DFT results

We ran PBEsol on Ag2InGaO4 (P-3m1) and found that its volume is 13.2 Å³ per atom.
We ran HSE06 on CuSi2P3 (Cm) and found that its volume is 18.0 Å³ per atom.
We ran r2SCAN on Y6Al5InO18 (Cm) and found that its volume is 12.0 Å³ per atom.
When RbOsF6 (R-3m) is calculated with HSE06 (remark: without LO-TO splitting), the highest zone-center phonon frequency is 695 cm⁻¹.
We ran PBEsol on CaAl2Ga2O7 (P-1) and found that its mean electronic relative permittivity is 3.116 and its long-wavelength refractive index (mean over directions) is 1.765.
When BaLaAgS3 (Cmcm) (+1.5% strain applied along the [001] axis) is calculated with HSE06, the computed band gap is 2.69 eV.
We ran PBEsol on W8AlB3 (P422) (remark: doubtful: the cell and its end members may not have kept one structure) and found that its energy of mixing from W2B and W2Al in the I4/mcm structure is 44.26 meV/atom.
We ran HSE06+D3 on ICl3 (P-1) (under 2 GPa pressure) (remark: without LO-TO splitting) and found that its highest zone-center phonon frequency is 368 cm⁻¹.
When BaAu2Ga2 (I4/mmm) is calculated with PBEsol, the resistivity at 300 K is 29.1 μΩ cm.
We ran SevenNet-0 (machine-learned potential) on Ta3Rh5 (Cmmm) and found that its formation energy is -0.56 eV per atom.
When NbWC (P4/nmm) is calculated with r2SCAN, the volume is 13.1 Å³ per atom.
We ran PBEsol on Zr3Cu3SiGe2 (P-62m) and found that its density of states within about 0.2 eV of the Fermi level is 0.529 states/eV per atom, its shear modulus (Hill average) is 83.57 GPa, its Young's modulus (Hill average) is 211.0 GPa, its elastic constant C11 is 231.1 GPa, its elastic constant C12 is 95.21 GPa and its elastic constant C13 is 110.6 GPa.
We ran PBEsol on Ga2AlAs3 (P31m) and found that its formation energy is -0.35 eV per atom.
We ran SevenNet-0 (machine-learned potential) on In2ZnSiTe4 (I-42m) and found that its highest zone-centre vibration of the computed cell is 311.4 cm⁻¹.
We ran r2SCAN on Ta2AlC MAX phase (biaxially strained by -1% in the (11-20) plane) and found that its lattice constant a is 3.057 Å, its lattice constant c is 13.79 Å, its density is 11.82 g/cm³, its mean distance to the nearest neighbour is 2.328 Å, its shortest distance from C to its first shell of neighbours is 2.164 Å and its longest distance from C to its first shell of neighbours is 2.175 Å. Measurements on unstrained Ta2AlC (P63/mmc) find a = 3.079, c = 13.854 Å (polycrystal, experiment) and a density of 11.46 g/cm³.
When InSbSeTe2 (C2/m) (+1% strain applied along the [010] axis) is calculated with optB88-vdW, the energy relative to the unstrained cell is 0.495 meV/atom and the uniaxial stress, positive in tension is 0.493 GPa.
We ran HSE06 on V2Pd8NiRu (C2/m) (+2.4% strain along the [010] axis, no transverse cell relaxation) and found that its computed band gap is 0.00 eV.
When MgHfZnGa (Pmmm) is calculated with mBEEF, the density of states within about 0.2 eV of the Fermi level is 0.335 states/eV per atom and the mean Fermi velocity is 6.486 10⁵ m/s.
We ran PBEsol on LiInSSe (I212121) and found that its mean electron effective mass is 0.24 electron masses.
When Ba2GeO4 (Ama2) is calculated with PBEsol (remark: doubtful), the hole mass (harmonic mean over directions) is 1.628 m_e.
We ran PBEsol on Hf2Ir6C (Fm-3m) and found that its Poisson's ratio (Hill average) is 0.281, its longitudinal speed of sound in a polycrystal is 5.142 km/s, its transverse speed of sound in a polycrystal is 2.836 km/s and its elastic Debye temperature is 388.3 K.
When Sr2SeTe (P4/mmm) is calculated with r²SCANh, the computed band gap is 2.84 eV.
We ran PET-MAD-S 1.6 (machine-learned potential) on MoN (P63/mmc) (-0.75% uniaxial strain along [0001]) and found that its energy relative to the unstrained cell is 0.834 meV/atom and its uniaxial stress, positive in tension is -3.398 GPa.
When Sc2SeTe (C2/m) is calculated with HSE12s, the volume is 22.5 Å³ per atom.
We ran PBEsol on HfTiSi2O8 (C222) (-2.25% strain applied along the [010] axis) and found that its energy relative to the unstrained cell is 3.681 meV/atom and its uniaxial stress, positive in tension is -4.878 GPa.
We ran r²SCAN+rVV10 on NaSnBr3 (Cmc21) and found that its lattice constant a is 4.258 Å, its lattice constant b is 20.44 Å, its lattice constant c is 7.258 Å, its density is 4.011 g/cm³ and its mean distance to the nearest neighbour is 2.852 Å.
We ran AM05 on NaCu3O2 (P-3m1) and found that its volume is 14.8 Å³ per atom.
When AgTlSnCl6 (P312) is calculated with LAK (remark: doubtful: it includes the strain energy of another functional's geometry), the formation energy is -1.20 eV per atom.
We ran PBEsol on Hf3Rh6Zn2Ga (Immm) and found that its volume is 14.9 Å³ per atom.
We ran PET-OMAD-S (machine-learned potential) on Sc3In2GaN6 (P2/m) and found that its formation energy is -0.95 eV per atom.
We ran PET-OMAD-S+D3(BJ) (machine-learned potential) on MgCd3S4 (P3m1) (-1.5% uniaxial strain along [0001]) and found that its volume is 23.4 Å³ per atom.
When V3Cu2 (I4/mmm) (under 9 GPa pressure) is calculated with PET-MAD-S 1.6 (machine-learned potential) (remark: without LO-TO splitting), the highest zone-center phonon frequency is 336 cm⁻¹.